Sc4InBP6 [P3m1, #156] by PET-OMat-S (machine-learned potential) => volume 22.6 Å³ per atom
413 MAX phase Ti4AlN3, +3% uniaxial strain along [0001] by PBEsol => volume 11.3 Å³ per atom [measured: unstrained Ti4AlN3 (P63/mmc): volume 11.33 Å³/atom (diffraction)]
NbMoSe3S [P3m1], +1.5% biaxial strain in the (0001) plane by rev-vdW-DF2 => volume 21.3 Å³ per atom
PbTaP2Cl [Ima2, #46] by PET-OMAD-S (machine-learned potential) => volume 22.5 Å³ per atom
α-tantalum hemicarbide [P-3m1, #164], -2% biaxial strain in the (0001) plane by PBE => volume 13.6 Å³ per atom [measured: unstrained Ta2C (P-3m1): volume 13.77 Å³/atom (293 K, diffraction)]
WGeO4 [Pnna, #52] by r2SCAN => volume 13.2 Å³ per atom
NbCoPb [F-43m, #216] by PET-OMAD-S (machine-learned potential) => volume 17.9 Å³ per atom
strontium nickel molybdate (Sr2NiMoO6) [Fm-3m, #225] by PBEsol => volume 11.9 Å³ per atom [measured: Sr2NiMoO6 (I4/m): volume 12.16 Å³/atom (diffraction)]
vacancy-ordered double perovskite potassium hexabromostannate [Fm-3m, #225], -0.5% biaxial strain in the (110) plane by PBE => volume 35.3 Å³ per atom
wurtzite magnesium telluride, +1.5% biaxial strain in the (0001) plane by PBE+D3(BJ) => volume 33.4 Å³ per atom [measured: unstrained MgTe (P63mc): volume 33.00 Å³/atom (diffraction)]
In3GaAs4 [R3m, #160] by PBEsol => volume 26.8 Å³ per atom
InGaN2 [P3m1, #156], at 6 GPa by r2SCAN => volume 13.0 Å³ per atom
FeB-type titanium monosilicide [Pnma, #62], +1.2% biaxial strain in the (100) plane by PBE => volume 15.2 Å³ per atom
Na2TaNbO6 [P4/m], +1% biaxial strain in the (001) plane by PET-OMAD-S (machine-learned potential) => volume 12.1 Å³ per atom
HfPd [Pm-3m, #221] by r2SCAN => volume 18.0 Å³ per atom
HfTiO4 [P4/mmm] by PBE => volume 10.1 Å³ per atom